Calculations on cubic ordered Ta$_{0.5}$Nb$_{0.5}$ (#227) with DFT-LDA yield a C$_{44}$ of 49.23 GPa, a Poisson's ratio from the Hill-averaged bulk and shear moduli of 0.373, a longitudinal sound velocity v$_{l}$ (polycrystalline) of 4.662 km/s, a speed of sound (shear waves, polycrystal) of 2.097 km/s and a Debye characteristic temperature from elastic data of 271.9 K. When Ta0.5Nb0.5 (alloy, Im-3m) is measured, the Debye temperature is 239 K (calorimetric, T³ term of normal-state heat capacity). Calculations on trigonal VSi$_{5}$C$_{6}$ (#156) with PBEsol+SOC yield a total magnetic moment per atom of 0.06 μB per atom. With PET-OMAD-S (machine-learned potential), we obtain for NaCaCdSb (F-43m) (remark: without LO-TO splitting) a top zone-centre optical mode of 168 cm⁻¹. With GGA-PBEsol, we obtain for hexagonal ZnRbP (#187) a lowest zone-centre optic mode frequency (negative when imaginary) of 79.13 cm⁻¹, an isotropic average of the lattice thermal conductivity tensor at room temperature of 4.568 W/(m·K), a phonon thermal conductivity κ$_{ph}$ in the plane normal to c at room temperature of 5.881 W/(m·K), a lattice thermal conductivity parallel to c (300 K) of 1.942 W/(m·K) and an average κ$_{L}$ at room temperature (isotopically pure) of 4.782 W/(m·K). Calculations on cubic Zr$_{3}$MgC (#221) with r2SCAN meta-GGA yield a volume of 19.4 A^3/atom. With GGA-PBEsol, we obtain for tetragonal ordered Ta$_{0.5}$Nb$_{0.5}$Co$_{2}$Al$_{3}$ (#139) ((100) in-plane biaxial strain of +1%) (remark: without LO-TO splitting) a top zone-centre optical mode of 385 cm⁻¹. With GGA-PBEsol, we obtain for trigonal Ta$_{2}$TiSi$_{2}$C$_{5}$ (#156) a bulk modulus B$_{0}$ of 206 GPa. With rSCAN, we obtain for orthorhombic TiAg$_{2}$Cs$_{2}$S$_{4}$ (#21) a volume of 28.2 A^3/atom. In experiments on TiAg2Cs2S4 (P42/mcm), the volume is 27.35 Å³/atom (153 K, diffraction).